[DFT (r2SCAN)] body-centered cubic strontium: volume = 55.8 Å³ per atom [lab value: Sr (Fm-3m): volume = 56.32 Å³/atom (diffraction)]
[rev-vdW-DF2] SnWS₂Se₂ (space group P6̄m2): volume = 21.7 Å³ per atom